DFT results

Compound; Symmetry; Case; Functional; Remark; Mean atomic volume [Å³/atom]; experiment
Sr2Pt6Sn; No. 12; -; DFT-HSE06; -; 19.9; -
Mg2VO3; No. 164; -; PET-OMat-S (machine-learned potential); doubtful: it relaxed to a cell whose proportions differ from the given one's by over 8%; 10.1; -
WMoSSe3; Pm; -1.6% uniaxial strain along [010]; GFN1-xTB (tight binding); doubtful: it relaxed to a cell whose proportions differ from the given one's by over 8%; 18.5; -
YCoZn4; No. 216; pressurized to 2.5 GPa; DFT-PBEsol; -; 14.6; -
In3Ga3P2As4; No. 156; -; DFT-PBEsol; -; 24.5; -
rock-salt TaC; -; -; LAK; -; 11.3; volume 11.04 Å³/atom (diffraction)
Ta2CoIrSi2; No. 115; -; DFT-r2SCAN; -; 16.0; -
Co4ZnSi3; No. 146; -; DFT-PBEsol; -; 10.9; -
CaBi2HfO6; No. 187; -; DFT-PBEsol; -; 15.4; -
V6GaFe; Pm-3; -; DFT-r2SCAN; -; 12.8; -
V5Se2S2; No. 12; (001) biaxial strain, ε = +1.2%; PET-OMat-S (machine-learned potential); -; 15.3; -
Na3ScF6; No. 225; -; DFT-r2SCAN; -; 14.2; Na3ScF6 (P21/c): volume 13.20 Å³/atom (diffraction)